Relaxed structures from a DFT study of interstitial B in GaP (F-43m)

They can include metastable forms and reference structures, such as a clean host or a free molecule. Learned potentials proposed many of the starting structures, and made any amorphous part.

A periodic cell (BGa27P27, charge +2, atomic moments summing to 0.5 μB), relaxed in r2SCAN:
55
Lattice="-8.178 0 8.178 0 8.178 8.178 -8.178 8.178 0" pbc="T T T"
Ga -5.423 5.426 0.011
B -8.491 8.535 2.392
Ga -8.087 5.401 2.795
Ga -5.383 8.091 2.797
P -9.404 9.384 3.946
P -4.057 4.056 4.071
P -6.718 6.729 4.167
Ga -2.747 2.762 5.493
Ga -10.872 5.425 5.46
Ga -5.37 5.372 5.52
Ga -8.086 8.095 5.499
Ga -5.418 10.876 5.463
P -6.816 4.053 6.83
P -9.531 6.803 6.81
P -4.051 6.819 6.833
P -12.24 9.502 6.818
P -6.793 9.534 6.813
P -9.49 12.249 6.83
Ga -5.39 2.757 8.137
Ga -8.158 5.461 8.167
Ga -10.873 8.162 8.193
Ga -5.457 8.157 8.172
Ga -8.149 10.876 8.196
Ga -10.907 13.603 8.156
P -9.558 4.113 9.501
P -12.249 6.798 9.532
P -6.8 6.798 9.541
P -9.517 9.523 9.542
P -4.108 9.551 9.51
P -6.794 12.254 9.537
P -12.234 12.249 9.573
P -15.109 9.382 9.656
P -9.388 15.124 9.673
Ga -8.16 2.912 10.896
Ga -10.894 5.456 10.904
Ga -8.162 8.163 10.899
Ga -2.908 8.159 10.913
Ga -10.867 10.871 10.91
Ga -5.453 10.893 10.906
Ga -13.624 13.626 10.897
P -9.519 6.795 12.257
P -12.247 9.529 12.269
P -6.799 9.52 12.258
P -14.94 12.271 12.301
P -9.523 12.253 12.264
P -12.28 14.941 12.302
Ga -10.886 8.152 13.604
Ga -5.446 8.173 13.617
Ga -8.153 10.891 13.603
Ga -16.347 13.624 13.617
P -9.549 9.55 14.951
P -12.246 12.251 14.993
P -14.938 14.939 14.958
Ga -8.147 8.157 16.151
Ga -10.891 10.89 16.345

A periodic cell (BGa27P27, atomic moments summing to 0.5 μB), relaxed in r2SCAN with forces of up to 0.19 eV/Å left:
55
Lattice="-8.178 0 8.178 0 8.178 8.178 -8.178 8.178 0" pbc="T T T"
Ga -2.742 2.742 0.009
Ga -5.464 5.472 0.009
Ga -5.459 2.736 2.732
Ga -2.685 5.418 2.735
Ga -0.105 2.688 2.769
Ga -5.327 8.101 2.777
P -4.097 4.104 4.088
P -6.848 6.858 4.061
P -9.601 9.541 4.123
Ga -2.695 2.758 5.421
Ga -5.465 5.499 5.415
Ga -5.478 10.927 5.449
Ga -5.484 0.014 5.5
Ga -8.172 2.72 5.463
Ga -8.206 8.207 5.462
P -12.18 9.565 6.742
P -6.807 4.123 6.794
P -9.534 6.802 6.818
P -4.101 6.826 6.814
P -6.824 9.55 6.818
P -9.541 12.281 6.817
Ga -5.198 2.946 8.016
Ga -8.172 5.455 8.194
Ga -2.733 5.462 8.173
Ga -10.897 8.177 8.176
Ga -5.459 8.192 8.183
Ga -8.19 10.912 8.18
Ga -0.14 8.156 8.251
P -14.133 9.147 8.918
P -9.535 4.082 9.54
P -6.817 6.823 9.549
P -9.545 9.542 9.545
P -6.822 12.27 9.543
P -12.195 6.75 9.558
P -4.099 9.547 9.552
P -12.23 12.339 9.598
P -9.621 14.949 9.59
B -15.656 9.485 9.74
Ga -5.496 5.461 10.941
Ga -8.183 8.184 10.913
Ga -2.776 8.176 10.943
Ga -10.894 10.908 10.911
Ga -8.192 13.621 10.903
P -9.533 6.811 12.277
P -6.815 9.543 12.277
P -12.26 9.562 12.289
P -15.044 12.24 12.252
P -9.542 12.27 12.292
P -12.311 14.99 12.309
Ga -10.898 8.178 13.632
Ga -16.336 13.636 13.647
Ga -10.922 13.633 13.643
P -9.56 9.556 14.999
P -12.29 12.271 15.001
P -15.046 15.02 15.047

A periodic cell (BGa64P64, atomic moments summing to 0.5 μB), relaxed in r2SCAN:
129
Lattice="-10.904 0 10.904 0 10.904 10.904 -10.904 10.904 0" pbc="T T T"
Ga -2.708 2.708 0.008
Ga -5.427 5.429 0.017
Ga -10.869 10.87 0.032
B -8.665 8.687 2.246
Ga -2.735 0.007 2.736
Ga -5.441 2.72 2.737
Ga -0.005 2.737 2.736
Ga -2.717 5.441 2.738
Ga -8.135 5.425 2.767
Ga -5.421 8.13 2.767
P -9.413 9.402 3.964
P -4.064 4.065 4.104
P -6.764 6.762 4.138
P -12.251 12.253 4.09
Ga -10.871 10.862 5.407
Ga -8.166 2.72 5.463
Ga -10.886 5.43 5.475
Ga -5.415 5.415 5.488
Ga -8.134 8.128 5.484
Ga -13.642 8.174 5.475
Ga -2.718 8.166 5.464
Ga -16.348 10.9 5.459
Ga -5.43 10.883 5.473
Ga -13.607 13.61 5.469
Ga -8.174 13.639 5.473
Ga -10.897 16.349 5.46
P -6.8 4.065 6.839
P -9.532 6.801 6.834
P -4.063 6.8 6.84
P -12.248 9.538 6.808
P -6.802 9.53 6.831
P -9.537 12.245 6.804
P -14.98 12.252 6.827
P -12.249 14.982 6.829
Ga -8.166 0.007 8.168
Ga -10.895 2.708 8.195
Ga -13.62 5.442 8.187
Ga -8.165 5.44 8.186
Ga -16.329 8.174 8.163
Ga -10.899 8.175 8.183
Ga -5.439 8.165 8.186
Ga -0.003 8.168 8.171
Ga -13.619 10.892 8.188
Ga -8.174 10.9 8.181
Ga -2.708 10.896 8.195
Ga -16.338 13.609 8.201
Ga -10.888 13.622 8.19
Ga -5.441 13.62 8.186
Ga -13.604 16.342 8.204
Ga -8.171 16.334 8.167
P -9.535 4.086 9.545
P -12.261 6.811 9.546
P -9.534 9.535 9.547
P -4.085 9.535 9.546
P -6.812 12.261 9.546
P -6.806 6.807 9.55
P -14.999 9.538 9.559
P -17.716 12.252 9.557
P -12.256 12.26 9.55
P -14.979 14.982 9.558
P -9.532 15.005 9.562
P -12.246 17.718 9.561
Ga -8.167 2.736 10.898
Ga -10.899 5.448 10.909
Ga -13.624 8.175 10.907
Ga -8.171 8.173 10.909
Ga -2.732 8.168 10.9
Ga -16.399 10.86 10.939
Ga -10.897 10.899 10.91
Ga -5.447 10.9 10.908
Ga -13.617 13.622 10.919
Ga -8.172 13.627 10.909
Ga -16.347 16.35 10.91
Ga -10.854 16.407 10.955
P -12.263 4.086 12.272
P -14.973 6.802 12.274
P -9.535 6.81 12.272
P -12.26 9.535 12.273
P -6.809 9.536 12.272
P -15.002 12.246 12.269
P -20.45 12.303 12.261
P -9.534 12.262 12.274
P -4.086 12.263 12.272
P -17.71 14.989 12.274
P -12.245 15.004 12.274
P -6.802 14.978 12.276
P -14.988 17.711 12.275
P -12.299 20.45 12.266
P -17.848 9.4 12.393
P -9.411 17.849 12.394
Ga -10.899 8.173 13.636
Ga -13.626 10.9 13.633
Ga -8.171 10.9 13.636
Ga -16.332 13.64 13.633
Ga -10.899 13.627 13.635
Ga -13.639 16.335 13.636
Ga -19.077 16.352 13.634
Ga -16.351 19.079 13.634
Ga -19.053 11.066 13.655
Ga -11.067 19.048 13.662
P -12.257 6.807 15.001
P -14.977 9.53 15.004
P -9.535 9.536 14.999
P -17.665 12.312 15.045
P -12.261 12.261 14.996
P -6.806 12.259 15.001
P -20.437 14.989 15.001
P -14.984 14.984 15.005
P -9.531 14.978 15.005
P -17.714 17.715 14.997
P -14.989 20.439 15.001
P -12.317 17.667 15.05
Ga -10.899 10.9 16.36
Ga -13.621 13.62 16.366
Ga -16.352 16.353 16.358
Ga -19.077 19.079 16.361
P -12.261 9.535 17.723
P -14.975 12.254 17.736
P -9.535 12.263 17.721
P -17.706 14.984 17.726
P -12.256 14.974 17.737
P -20.436 17.711 17.723
P -14.983 17.706 17.726
P -17.71 20.439 17.722
P -17.657 17.666 20.391
P -20.443 20.448 20.411
P -12.239 12.239 20.472
P -14.974 14.974 20.455
Ga -19.046 19.045 21.641

A periodic cell (BGa64P64, atomic moments summing to 0.6 μB), relaxed in r2SCAN with forces of up to 0.24 eV/Å left:
129
Lattice="-10.904 0 10.904 0 10.904 10.904 -10.904 10.904 0" pbc="T T T"
Ga -8.191 8.192 0.004
Ga -5.452 2.727 2.727
Ga -8.178 5.451 2.725
Ga -2.737 5.466 2.734
Ga -5.386 8.116 2.736
Ga -0.161 2.73 2.754
Ga -7.982 10.767 2.828
P -4.096 4.095 4.093
P -6.812 6.814 4.087
P -9.553 9.551 4.077
P -12.343 12.267 4.144
Ga -8.181 8.182 5.445
Ga -8.208 13.642 5.442
Ga -8.177 2.727 5.452
Ga -2.747 2.74 5.474
Ga -10.906 5.45 5.454
Ga -5.455 5.458 5.451
Ga -2.719 8.181 5.461
Ga -10.919 10.921 5.451
Ga -5.436 10.9 5.462
P -6.81 4.092 6.809
P -9.54 6.82 6.807
P -4.089 6.817 6.815
P -12.262 9.533 6.81
P -6.817 9.543 6.811
P -14.971 12.254 6.792
P -9.546 12.266 6.814
P -12.269 15.001 6.817
Ga -5.378 2.742 8.107
Ga -8.196 0.014 8.205
Ga -8.176 5.461 8.167
Ga -2.718 5.465 8.179
Ga -10.905 8.175 8.176
Ga -5.453 8.18 8.174
Ga -13.622 10.901 8.172
Ga -8.179 10.905 8.177
Ga -2.74 10.899 8.162
Ga -10.908 13.633 8.176
Ga -5.465 13.635 8.17
Ga -8.181 16.359 8.176
P -17.602 12.284 9.434
P -9.536 4.096 9.539
P -12.263 6.808 9.538
P -6.816 6.819 9.539
P -14.981 9.533 9.532
P -9.542 9.54 9.538
P -4.095 9.54 9.539
P -12.267 12.266 9.539
P -6.817 12.267 9.539
P -14.98 15.001 9.533
P -9.544 14.994 9.54
P -12.263 17.725 9.54
Ga -7.925 2.887 10.741
Ga -10.909 5.452 10.918
Ga -5.425 5.479 10.893
Ga -13.622 8.176 10.901
Ga -8.178 8.181 10.904
Ga -2.754 8.15 10.896
Ga -16.339 10.899 10.897
Ga -10.905 10.904 10.903
Ga -5.454 10.905 10.903
Ga -0.179 10.903 10.944
Ga -13.627 13.633 10.901
Ga -8.18 13.632 10.903
Ga -2.754 13.651 10.902
Ga -10.907 16.359 10.904
Ga -5.466 16.363 10.899
P -19.588 11.854 11.775
P -12.322 4.13 12.264
P -14.97 6.791 12.252
P -9.544 6.819 12.265
P -17.616 9.44 12.277
P -12.267 9.541 12.267
P -6.816 9.542 12.268
P -14.988 12.267 12.264
P -9.541 12.266 12.267
P -4.093 12.265 12.269
P -12.266 14.993 12.267
P -6.816 14.993 12.267
P -17.665 15.054 12.293
P -14.997 17.718 12.275
P -9.543 17.719 12.269
P -12.351 20.389 12.299
B -21.208 12.302 12.359
Ga -8.205 5.451 13.639
Ga -10.908 8.179 13.633
Ga -5.468 8.169 13.633
Ga -13.63 10.904 13.631
Ga -8.18 10.903 13.632
Ga -16.337 13.632 13.629
Ga -10.905 13.629 13.63
Ga -13.628 16.357 13.63
Ga -10.914 19.073 13.623
Ga -2.761 10.897 13.659
P -12.268 6.818 14.998
P -14.982 9.536 14.997
P -9.544 9.541 14.996
P -17.689 12.29 15.024
P -12.266 12.265 14.994
P -6.817 12.267 14.994
P -20.487 14.967 14.962
P -14.986 14.998 14.999
P -9.542 14.993 14.994
P -17.733 17.711 14.999
P -12.268 17.717 14.999
P -15.026 20.432 15.009
Ga -8.182 8.179 16.363
Ga -10.906 10.904 16.36
Ga -5.471 10.9 16.369
Ga -13.627 13.63 16.358
Ga -21.803 16.353 16.351
Ga -16.359 16.358 16.357
Ga -13.635 19.082 16.355
P -12.261 9.539 17.726
P -14.997 12.273 17.718
P -9.541 12.271 17.721
P -17.732 14.994 17.707
P -12.266 14.994 17.725
P -20.449 17.719 17.719
P -14.994 17.719 17.717
P -17.738 20.447 17.739
Ga -10.904 13.624 19.083
Ga -13.635 16.357 19.081
Ga -21.788 19.094 19.098
Ga -16.358 19.081 19.079
P -12.321 12.291 20.416
P -15.016 15.004 20.435
P -17.732 17.73 20.443
P -20.49 20.486 20.494

A periodic cell (BGa64P64, charge +3), relaxed in r2SCAN with forces of up to 0.12 eV/Å left:
129
Lattice="-10.904 0 10.904 0 10.904 10.904 -10.904 10.904 0" pbc="T T T"
Ga -2.744 2.759 0.021
Ga -0.093 0.101 0.093
Ga -5.34 5.362 0.099
Ga -8.264 8.294 0.054
Ga -2.745 0.043 2.744
Ga -5.443 2.763 2.723
Ga -0.022 2.759 2.743
Ga -2.733 5.463 2.731
Ga -10.915 8.21 2.741
Ga -8.198 10.928 2.741
Ga -8.192 5.498 2.752
Ga -5.471 8.21 2.751
P -4.101 4.124 4.1
P -6.821 6.843 4.101
P -9.547 9.56 4.097
P -12.274 12.293 4.106
Ga -5.292 0.195 5.289
Ga -0.102 5.36 5.335
Ga -2.725 2.762 5.442
Ga -8.178 13.609 5.447
Ga -8.195 2.778 5.478
Ga -10.903 5.471 5.458
Ga -5.465 5.484 5.464
Ga -13.585 8.206 5.453
Ga -8.188 8.202 5.464
Ga -2.752 8.21 5.47
Ga -10.904 10.923 5.452
Ga -5.459 10.917 5.459
P -6.825 4.123 6.823
P -9.544 6.832 6.818
P -4.101 6.843 6.82
P -12.256 9.565 6.824
P -6.819 9.557 6.818
P -9.543 12.28 6.818
P -12.272 15.025 6.848
P -14.994 12.306 6.854
Ga -10.918 2.755 8.197
Ga -5.479 2.777 8.193
Ga -13.587 5.471 8.178
Ga -8.192 5.477 8.191
Ga -2.752 5.498 8.19
Ga -16.13 8.209 8.192
Ga -10.894 8.194 8.181
Ga -5.464 8.202 8.187
Ga -13.597 10.931 8.178
Ga -8.178 10.914 8.178
Ga -2.742 10.928 8.197
Ga -10.908 13.623 8.174
Ga -5.446 13.609 8.178
Ga -8.192 16.139 8.19
Ga -8.282 0.089 8.281
Ga -0.056 8.294 8.264
P -9.549 4.108 9.549
P -12.259 6.838 9.547
P -6.818 6.832 9.543
P -9.543 9.562 9.542
P -4.097 9.56 9.547
P -6.818 12.279 9.542
P -14.992 15.015 9.546
P -12.274 17.745 9.549
P -14.949 9.612 9.593
P -17.72 12.295 9.555
P -12.268 12.293 9.55
P -9.594 14.969 9.596
Ga -8.198 2.755 10.917
Ga -10.908 5.466 10.908
Ga -5.458 5.471 10.901
Ga -13.597 8.2 10.911
Ga -8.181 8.195 10.892
Ga -2.742 8.21 10.915
Ga -16.367 10.95 10.934
Ga -10.9 10.922 10.899
Ga -5.452 10.923 10.903
Ga -8.174 13.622 10.908
Ga -13.634 13.654 10.909
Ga -10.931 16.395 10.931
P -12.276 4.119 12.276
P -9.548 6.84 12.258
P -15 6.873 12.271
P -17.719 9.573 12.279
P -12.271 9.576 12.269
P -6.824 9.564 12.254
P -20.456 12.313 12.302
P -14.991 12.296 12.277
P -9.551 12.293 12.267
P -4.106 12.293 12.274
P -17.715 15.003 12.262
P -12.277 15.014 12.275
P -6.85 15.026 12.272
P -14.991 17.732 12.261
P -9.55 17.746 12.273
P -12.306 20.469 12.306
Ga -8.179 5.472 13.585
Ga -10.912 8.202 13.595
Ga -5.453 8.206 13.584
Ga -13.638 10.926 13.636
Ga -8.178 10.932 13.595
Ga -16.361 13.65 13.636
Ga -10.911 13.654 13.633
Ga -13.636 16.379 13.635
P -9.593 9.613 14.95
P -17.691 17.712 14.94
P -12.272 6.874 14.997
P -14.997 9.566 14.996
P -17.715 12.275 14.988
P -12.279 12.296 14.989
P -6.856 12.307 14.992
P -20.408 15.015 14.994
P -14.996 15.014 14.995
P -9.548 15.015 14.991
P -12.262 17.732 14.991
P -15.002 20.433 15.002
Ga -8.191 8.208 16.128
Ga -16.349 16.372 16.349
Ga -10.936 10.951 16.366
Ga -13.637 13.65 16.36
P -12.279 9.573 17.718
P -14.988 12.275 17.715
P -9.556 12.295 17.719
P -17.69 14.963 17.69
P -12.263 15.003 17.714
P -14.941 17.712 17.692
P -20.278 17.86 17.86
P -17.894 20.248 17.896
B -18.714 18.705 18.703
P -17.863 17.865 20.274
P -14.995 15.015 20.409
P -12.302 12.313 20.455
P -20.546 20.563 20.545

A periodic cell (BGa64P64, charge +1), relaxed in r2SCAN:
129
Lattice="-10.904 0 10.904 0 10.904 10.904 -10.904 10.904 0" pbc="T T T"
Ga -5.385 5.374 0.018
Ga -7.993 7.987 0.028
Ga -2.772 2.76 0.066
B -0.376 0.35 0.385
Ga -8.19 5.462 2.734
Ga -5.462 8.18 2.732
Ga -10.917 8.268 2.695
Ga -8.271 10.897 2.692
Ga -2.784 0.063 2.784
Ga -5.497 2.744 2.76
Ga -0.067 2.764 2.775
Ga -2.756 5.478 2.756
P -4.11 4.096 4.11
P -6.825 6.82 4.095
P -9.556 9.547 4.117
P -12.302 12.294 4.142
Ga -0.018 5.375 5.386
Ga -13.613 8.172 5.444
Ga -16.295 10.902 5.391
Ga -5.448 10.887 5.448
Ga -8.177 13.603 5.434
Ga -8.191 2.73 5.466
Ga -2.761 2.744 5.497
Ga -10.9 5.446 5.453
Ga -5.463 5.457 5.463
Ga -8.18 8.176 5.464
Ga -2.732 8.18 5.461
Ga -10.922 10.918 5.473
P -6.826 4.087 6.826
P -9.551 6.814 6.822
P -4.094 6.82 6.825
P -12.272 9.535 6.82
P -6.822 9.547 6.822
P -15.015 12.26 6.833
P -9.54 12.267 6.819
P -12.276 14.999 6.83
Ga -7.985 0.031 7.982
Ga -0.027 7.988 7.991
Ga -5.467 2.73 8.192
Ga -13.605 5.432 8.177
Ga -8.183 5.453 8.182
Ga -2.735 5.462 8.191
Ga -10.907 8.181 8.185
Ga -5.463 8.176 8.18
Ga -13.632 10.903 8.176
Ga -8.188 10.903 8.187
Ga -10.908 13.626 8.175
Ga -5.434 13.603 8.177
Ga -8.15 16.288 8.15
Ga -10.91 2.672 8.279
Ga -2.691 10.897 8.27
P -12.271 6.814 9.543
P -6.821 6.813 9.55
P -14.989 9.528 9.533
P -9.546 9.538 9.546
P -12.265 12.259 9.537
P -6.819 12.267 9.539
P -14.993 14.988 9.546
P -9.535 14.98 9.535
P -9.557 4.102 9.557
P -4.115 9.548 9.557
P -17.743 12.246 9.555
P -12.254 17.74 9.555
Ga -8.281 2.671 10.909
Ga -5.453 5.447 10.9
Ga -10.923 5.464 10.922
Ga -13.634 8.172 10.908
Ga -8.185 8.18 10.907
Ga -2.693 8.268 10.916
Ga -16.347 10.889 10.896
Ga -10.905 10.902 10.905
Ga -5.474 10.918 10.922
Ga -13.625 13.622 10.898
Ga -8.175 13.626 10.908
Ga -10.896 16.343 10.895
P -17.746 14.944 12.246
P -12.3 4.127 12.299
P -15.006 6.817 12.271
P -9.543 6.814 12.27
P -17.741 9.544 12.254
P -12.264 9.529 12.264
P -6.819 9.535 12.271
P -20.695 12.235 12.251
P -14.99 12.256 12.259
P -9.537 12.26 12.265
P -4.142 12.293 12.302
P -12.261 14.986 12.262
P -6.83 14.999 12.276
P -14.958 17.737 12.255
P -9.556 17.739 12.255
P -12.262 20.689 12.263
Ga -8.178 5.431 13.603
Ga -10.908 8.171 13.633
Ga -5.444 8.171 13.612
Ga -13.622 10.898 13.621
Ga -8.176 10.903 13.632
Ga -16.36 13.615 13.62
Ga -10.899 13.622 13.624
Ga -13.624 16.351 13.624
P -12.271 6.817 15.006
P -14.985 9.536 14.985
P -9.533 9.528 14.988
P -17.741 12.24 14.957
P -12.26 12.257 14.989
P -6.832 12.26 15.015
P -20.43 14.961 14.965
P -14.985 14.973 14.984
P -9.545 14.988 14.992
P -17.694 17.682 14.955
P -12.255 17.736 14.96
P -14.972 20.422 14.972
Ga -10.897 10.889 16.346
Ga -16.341 16.336 16.341
Ga -19.062 19.043 16.301
Ga -13.621 13.616 16.359
P -20.412 17.583 17.599
P -17.601 20.391 17.6
P -12.254 9.544 17.739
P -14.956 12.24 17.742
P -9.555 12.247 17.74
P -17.689 14.944 17.689
P -12.247 14.945 17.746
P -14.956 17.683 17.695
Ga -16.303 19.043 19.062
P -19.833 19.843 19.831
P -14.962 14.959 20.431
P -17.599 17.582 20.414
P -12.245 12.23 20.695
Ga -21.058 21.059 21.071

A periodic cell (BGa64P64, charge -1), relaxed in r2SCAN:
129
Lattice="-10.904 0 10.904 0 10.904 10.904 -10.904 10.904 0" pbc="T T T"
Ga -8.175 8.175 0.004
Ga -5.448 2.745 2.731
Ga -2.722 5.444 2.724
Ga -8.175 5.461 2.742
Ga -5.447 8.168 2.731
Ga -13.632 10.9 2.739
Ga -10.902 8.168 2.75
Ga -8.184 10.874 2.752
Ga -10.908 13.574 2.764
P -4.081 4.101 4.097
P -6.813 6.823 4.107
P -9.555 9.533 4.123
P -12.266 12.234 4.122
Ga -2.734 8.156 5.444
Ga -5.454 5.444 5.456
Ga -10.905 5.489 5.506
Ga -8.195 8.166 5.485
Ga -13.56 8.275 5.522
Ga -10.974 10.837 5.525
Ga -16.344 10.9 5.45
Ga -5.456 10.879 5.478
Ga -13.632 13.622 5.451
P -9.578 12.351 6.729
P -6.752 3.976 6.76
P -14.961 12.234 6.816
P -12.285 15.024 6.797
P -9.468 6.76 6.867
P -4.149 6.835 6.853
P -6.845 9.547 6.854
P -12.125 9.419 6.957
Ga -8.134 5.258 8.087
Ga -13.557 10.837 8.108
Ga -8.167 11.087 8.071
Ga -13.576 5.489 8.177
Ga -2.749 5.466 8.172
Ga -16.332 8.168 8.18
Ga -0.002 8.175 8.177
Ga -2.761 10.862 8.177
Ga -16.317 13.574 8.175
Ga -10.92 13.663 8.162
Ga -5.6 8.119 8.289
Ga -10.099 7.639 8.982
P -9.701 9.96 9.383
P -9.558 3.996 9.525
P -14.96 9.533 9.527
P -17.702 12.235 9.541
P -6.794 12.334 9.524
P -12.354 12.352 9.504
P -15.013 15.002 9.533
P -9.549 15.013 9.533
P -12.28 17.723 9.541
P -6.972 6.577 9.617
P -12.214 6.761 9.613
P -4.14 9.513 9.556
B -8.621 7.095 10.461
Ga -10.997 5.258 10.948
Ga -16.34 5.461 10.907
Ga -13.597 8.167 10.886
Ga -2.743 8.175 10.915
Ga -8.229 9.008 10.855
Ga -16.33 10.875 10.899
Ga -5.405 10.994 10.889
Ga -11.012 11.088 10.915
Ga -19.085 13.584 10.902
Ga -2.74 13.611 10.889
Ga -13.668 13.671 10.906
Ga -8.179 13.662 10.902
Ga -16.368 16.299 10.936
Ga -10.913 16.365 10.909
Ga -10.913 21.79 10.916
P -9.467 6.577 12.109
P -12.229 9.547 12.237
P -12.323 3.976 12.329
P -14.975 6.823 12.268
P -17.712 9.533 12.273
P -20.445 12.234 12.285
P -14.973 12.243 12.268
P -9.558 12.333 12.288
P -4.07 12.291 12.281
P -17.698 14.909 12.288
P -12.284 15.013 12.279
P -6.81 15.011 12.272
P -15.011 17.706 12.271
P -9.541 17.719 12.274
P -12.274 20.429 12.281
P -6.715 9.739 12.366
Ga -10.794 8.119 13.482
Ga -13.604 10.879 13.627
Ga -19.05 16.3 13.618
Ga -16.354 19.079 13.632
Ga -8.193 10.994 13.676
Ga -16.333 13.578 13.653
Ga -10.913 13.678 13.661
Ga -13.627 16.379 13.659
P -12.23 6.835 14.933
P -9.526 9.513 14.942
P -14.99 9.535 14.996
P -17.719 12.242 15.013
P -12.263 12.263 14.992
P -6.802 12.291 15.012
P -20.454 15.001 14.973
P -14.989 14.984 14.998
P -9.548 15.025 15.026
P -17.715 17.706 14.974
P -12.273 17.739 15.032
P -14.988 20.433 14.998
Ga -10.91 5.466 16.333
Ga -8.167 8.175 16.339
Ga -10.905 10.862 16.321
Ga -8.193 13.611 16.342
Ga -19.08 13.67 16.318
Ga -13.624 13.626 16.363
Ga -16.327 16.379 16.359
P -12.277 9.522 17.709
P -9.544 12.219 17.694
P -14.994 12.263 17.723
P -17.707 15.013 17.702
P -12.255 14.974 17.731
P -20.446 17.723 17.706
P -14.955 17.74 17.713
P -17.706 20.429 17.712
Ga -10.914 13.557 19.073
Ga -16.324 13.678 19.073
Ga -19.077 16.365 19.073
Ga -19.07 21.79 19.074
P -12.293 12.219 20.443
P -14.96 15.025 20.438
P -17.713 17.719 20.445
P -20.445 20.439 20.446

A periodic cell (BGa64P64, charge -3), relaxed in r2SCAN with forces of up to 0.10 eV/Å left:
129
Lattice="-10.904 0 10.904 0 10.904 10.904 -10.904 10.904 0" pbc="T T T"
Ga -8.173 8.178 0.007
Ga -10.839 10.911 0.263
Ga -5.431 8.127 2.704
Ga -13.603 10.869 2.74
Ga -8.412 10.81 2.801
P -4.033 4.081 4.044
P -12.19 12.247 4.027
P -6.794 6.789 4.079
P -9.601 9.394 4.218
Ga -13.521 13.602 5.35
Ga -5.404 5.453 5.395
Ga -8.159 2.724 5.452
Ga -8.16 8.12 5.481
Ga -16.35 10.896 5.458
Ga -10.942 10.863 5.467
P -14.849 12.248 6.686
P -6.764 4.125 6.75
P -9.543 6.799 6.814
P -4.05 6.822 6.782
P -6.798 9.542 6.794
P -9.54 12.252 6.796
P -12.217 14.992 6.767
P -12.305 9.525 6.852
Ga -5.207 2.815 7.934
Ga -8.147 5.485 8.124
Ga -5.413 8.198 8.147
Ga -13.554 16.38 8.139
Ga -10.888 2.699 8.208
Ga -16.339 8.223 8.222
Ga -10.914 8.165 8.178
Ga -13.7 10.859 8.23
Ga -8.173 10.9 8.162
Ga -10.9 13.612 8.163
Ga -19.058 10.998 8.251
P -17.466 12.441 9.181
P -9.55 4.199 9.452
P -12.282 6.818 9.547
P -6.782 6.838 9.509
P -9.539 9.54 9.53
P -4.053 9.541 9.531
P -12.279 12.256 9.526
P -6.801 12.256 9.532
P -14.926 15.041 9.484
P -9.538 14.979 9.534
P -12.223 17.728 9.517
P -15.134 9.646 9.645
Ga -7.825 3.076 10.486
Ga -13.695 8.224 10.836
Ga -13.564 2.716 10.901
Ga -10.906 5.46 10.906
Ga -5.382 5.506 10.874
Ga -8.162 8.182 10.886
Ga -10.915 10.904 10.895
Ga -5.424 10.9 10.896
Ga -13.659 13.613 10.879
Ga -8.17 13.62 10.895
Ga -10.908 16.34 10.905
Ga -13.617 19.051 10.897
Ga -16.864 11.197 11.108
P -19.244 12.033 11.3
P -14.951 6.789 12.245
P -12.288 9.542 12.24
P -15.054 12.28 12.235
P -17.644 15.106 12.221
P -12.166 4.023 12.28
P -9.534 6.836 12.253
P -6.798 9.54 12.259
P -9.537 12.258 12.257
P -4.051 12.251 12.261
P -12.281 14.966 12.254
P -6.803 14.977 12.259
P -14.964 17.72 12.262
P -9.551 17.697 12.264
P -12.317 20.352 12.286
P -17.779 9.445 12.388
B -20.609 11.914 12.56
Ga -21.584 13.415 13.49
Ga -13.555 5.42 13.569
Ga -8.167 5.463 13.609
Ga -10.903 8.201 13.61
Ga -13.673 10.913 13.581
Ga -8.169 10.904 13.625
Ga -16.412 13.617 13.598
Ga -10.91 13.617 13.623
Ga -5.422 13.615 13.612
Ga -13.65 16.316 13.635
Ga -8.177 16.344 13.621
Ga -16.342 19.072 13.626
Ga -10.937 19.027 13.659
P -17.772 12.218 14.943
P -20.422 14.963 14.934
P -12.238 6.811 14.97
P -14.988 9.53 14.971
P -9.53 9.546 14.989
P -12.284 12.254 14.97
P -6.799 12.264 14.983
P -15.028 14.97 14.993
P -9.539 14.975 14.988
P -17.713 17.721 14.989
P -12.294 17.658 15.016
P -14.993 20.429 15.002
Ga -13.592 8.198 16.33
Ga -16.362 10.927 16.307
Ga -19.067 13.614 16.319
Ga -13.637 13.623 16.349
Ga -21.741 16.348 16.307
Ga -10.9 10.914 16.351
Ga -10.909 16.32 16.372
Ga -16.357 16.353 16.362
Ga -19.049 19.1 16.369
Ga -13.641 19.056 16.375
P -12.229 9.535 17.725
P -14.975 12.242 17.719
P -9.536 12.278 17.714
P -17.715 14.972 17.717
P -12.271 14.962 17.736
P -20.421 17.72 17.707
P -15.014 17.716 17.743
P -17.722 20.469 17.745
Ga -13.56 10.926 19.104
Ga -16.333 13.622 19.072
Ga -13.631 16.349 19.082
Ga -19.069 16.351 19.076
Ga -21.724 19.113 19.114
P -17.714 17.707 20.445
P -12.184 12.22 20.513
P -14.973 14.97 20.452
P -20.425 20.499 20.491
Ga -16.342 16.349 21.798
